Calculated properties

Q: What does r²SCAN give for AlB2PAs2 (Imm2, orthorhombic) (uniaxial strain ε = +2.4% along [010])?
A: The lattice parameter a is 3.517 Å, the cell length b is 10.81 Å, the lattice parameter c is 5.055 Å, the crystallographic density Dx is 3.965 g/cm^3, the mean nearest-neighbour (NN) spacing is 2.094 Å and the min. Al–1NN distance is 2.307 Å.

Task: estimate the vdW-DF3-opt2 result for Pt3Se4TeS (Cm).
Answer: enthalpy of formation -0.39 eV/atom

Q: What does r2SCAN+D3(BJ) give for InAl3S4 (P63mc, hexagonal) (remark: without LO-TO splitting)?
A: The top zone-centre optical mode is 491 1/cm.

Q: What does r2SCAN-L give for In3Ga2P4As (Imm2) (-1% biaxial strain in the (001) plane)?
A: The energy relative to the unstrained structure is 1.753 meV atom⁻¹ and the average in-plane stress (σxx + σyy)/2 (tensile > 0) is -1.040 GPa.

Q: What does rev-vdW-DF2 give for Li5PS (P4/mmm) (+1.6% uniaxial strain along [001])?
A: The average volume per atom is 14.2 Å^3/atom.

Task: estimate the GGA-PBEsol result for MgNi3B (Pm-3m, cubic).
Answer: room-temperature resistivity 53.4 micro-ohm cm

Task: estimate the r²SCAN result for InBi (P4/nmm) (remark: doubtful: it relaxed to a cell whose proportions differ from the given one's by over 8%).
Answer: average volume per atom 31.7 Å^3/atom
In the lab, InBi (P4/nmm) shows a volume of 29.88 Å³/atom (diffraction).

Task: estimate the mBJ result for GaAlNAs (Cc, monoclinic).
Answer: electron band mass 0.17 m_e

Q: What does r2SCAN+rVV10 give for GeAs2Te4 (R-3m, rhombohedral) (+1.2% isotropic strain within the (0001) plane)?
A: The average volume per atom is 28.0 Å^3/atom.

Task: estimate the GGA-PBEsol result for Ta2Ti3Ge (R-3m, rhombohedral).
Answer: near-Fermi-level density of states (DOS, window half-width ≈ 0.2 eV) 1.203 states/eV per atom, GH 46.71 GPa, polycrystalline Young's modulus (Hill) 127.3 GPa, elastic modulus C11 183.1 GPa, elastic modulus C12 134.1 GPa and elastic modulus C13 119.8 GPa

Q: What does GGA-PBEsol give for RbScSe2 (R-3m, rhombohedral)?
A: The mh* (harmonic average over directions) is 0.364 m_e, the GH is 26.48 GPa, the polycrystalline Young's modulus (Hill) is 65.96 GPa, the elastic modulus C11 is 79.17 GPa and the elastic modulus C12 is 22.81 GPa.

Task: estimate the PET-OMat-S+D3(BJ) (machine-learned potential) result for InAl2Se3 (C2/m, monoclinic).
Answer: enthalpy of formation -0.58 eV/atom